Calculated properties

At the hybrid DFT (HSE06) level, VTa2NbO8 in Pmmm shows a maximum site-projected spin moment of 1.942 μ_B.
According to PET-MAD-S 1.6 (machine-learned potential), ordered Si0.5Ge0.5 in No. 194 has a G_Hill of 32.68 GPa, a VRH-averaged elastic modulus E of 86.79 GPa and a relative energy E_rel (reference: Pmma structure) of 491.0 meV/atom.
At the PBE+U level, KNaNiF4 in P4/mmm shows a unit-cell edge length a of 4.011 Å and a cell length c of 12.65 Å.
At the MACE-MPA-0 (machine-learned potential) level, GaAl2P3 (gallium aluminum phosphide) in No. 36 (Cmc21 order with 44% unlike pairs) shows a volume of 20.9 A^3/atom.
According to DFT (LDA), HfTiNb2C2N2 in P3m1 (-1% uniaxial strain along [11-20]) has a volume of 10.5 A^3/atom.
According to DFT (r2SCAN), a sheet of SnPtS4 (+2% uniaxial strain along a shortest lattice vector) has a me* of 0.53 m₀.
At the hybrid DFT (HSE06) level, a 2D sheet of Bi2GeSTe3 (remark: doubtful) shows an electron affinity of 4.88 eV.
According to DFT-PBEsol, Ni2O4Zn spinel has a total magnetic moment per atom of 0.29 μB per atom.
According to rev-vdW-DF2, MoSnS2Se2 in P3m1 (on the lattice of ZrSnS2Se2) has a mean NN distance of 2.602 Å and a ⟨dNN⟩ (Mo site, 6-fold coordination) of 2.567 Å.
At the DFT-PBE level, HfVO4 in Pc shows a maximum site-projected spin moment of 0.801 μ_B.
According to DFT-PBEsol, NbGe (niobium germanide) in No. 216 (remark: without LO-TO splitting) has an ω_max(Γ) of 260 1/cm.
According to DFT-PBEsol, PtSe2 (platinum selenide) in No. 205 (at 3 GPa) has an electronic density of states near the Fermi level (within about 0.4 eV) of 0.563 states/eV per atom.
According to DFT-PBE, a sheet of GeSe (+1.5% uniaxial strain along a shortest lattice vector) has an ionisation energy of 4.59 eV.
At the RPBE level, Pb2BiTaO6 (lead bismuth tantalum oxide) in No. 123 shows an electronic density of states near the Fermi level (within about 0.2 eV) of 0.122 states/eV per atom.
According to MACE-MPA-0 (machine-learned potential), Pb3ZrSn2O9 (lead zirconium tin oxide) in No. 25 has a formation energy of -1.88 eV per atom.
At the DFT-PBEsol level, Li7O6Sb in No. 146 shows a volume of 9.3 A^3/atom. Measurements on Li7O6Sb (R3) find a volume of 9.05 Å³/atom (diffraction).
At the DFT-PBEsol level, a 2D sheet of ordered Sb2Se2.5S0.5 (+0.8% uniaxial strain in its plane, at right angles to a shortest lattice vector) (remark: doubtful) shows a directionally averaged hole effective mass (harmonic mean) of 0.770 m₀.
At the DFT-PBE level, CaGe6N8 in Imm2 shows a directionally averaged hole effective mass (harmonic mean) of 1.473 m₀.
According to DFT-PBEsol, ordered Ga0.75Al0.25Sb in No. 8 (remark: doubtful: the gap is so narrow that the bands may be crossed or inverted) has a calculated direct gap Eg,dir of 0.107 eV.
According to r²SCAN+rVV10, Ge2Te5V2 in No. 164 (P-3m1 order with 0% unlike pairs) (remark: doubtful: it includes the strain energy of another functional's geometry) has a formation energy of -0.22 eV per atom.
According to DFT (LDA), ordered Ga0.5Al0.5As0.5Sb0.5 in No. 160 has a lowest zone-centre optic mode frequency (negative when imaginary) of 53.91 1/cm.
According to DFT-PBEsol, AgCu in P3m1 (-0.75% biaxial strain in the (11-20) plane) has a volume of 14.2 A^3/atom.
According to GW (G0W0@PBE), BaO6Sb2 in No. 162 (+2.4% biaxial strain in the (0001) plane) has a calculated VBM–CBM gap of 4.17 eV.
According to DFT-PBEsol, a 2D sheet of BiS3Sb has a calculated VBM–CBM gap of 0.77 eV.
At the DFT-PBE level, C2SiZr in No. 8 (-2% uniaxial strain along [001]) shows an energy relative to the unstrained structure of 5.094 meV/atom and a longitudinal stress in uniaxial tension (+) or compression (−) of -6.561 GPa.
At the RPBE level, Cu3Au-type HfRh3 (at 4 GPa) shows an electronic density of states near the Fermi level (within about 0.2 eV) of 0.919 states/eV per atom and an average vF of 4.161 10⁵ m/s.
According to DFT-PBE, the Fe-Ni-Hg compound Fe3Ni4Hg in No. 47 has a formation energy of 0.09 eV per atom.
At the PBE+D3(BJ) level, ordered SnS0.6Se1.4 in No. 8 (+2.25% shear strain between [010] and [100]) shows an energy relative to the unstrained structure of 1.185 meV/atom and a stress in shear of 0.681 GPa.
At the PET-OMat-S (machine-learned potential) level, Pd5In3 in Pbam (+0.5% biaxial strain in the (010) plane) shows a volume of 17.3 A^3/atom. Experimentally, unstrained Pd5In3 (Pbam) has a volume of 16.35 Å³/atom (diffraction).
According to DFT-PBE, ZrTa2C3 (zirconium tantalum carbide) in No. 15 has a volume of 11.7 A^3/atom.
According to DFT-PBE, the Sn-Cu compound SnCu in No. 123 has a calculated VBM–CBM gap of 0.00 eV.
According to PET-OMAD-S+D3(BJ) (machine-learned potential), CsKPdF6 (cesium potassium palladium fluoride) in No. 216 has a B0 of 19 GPa.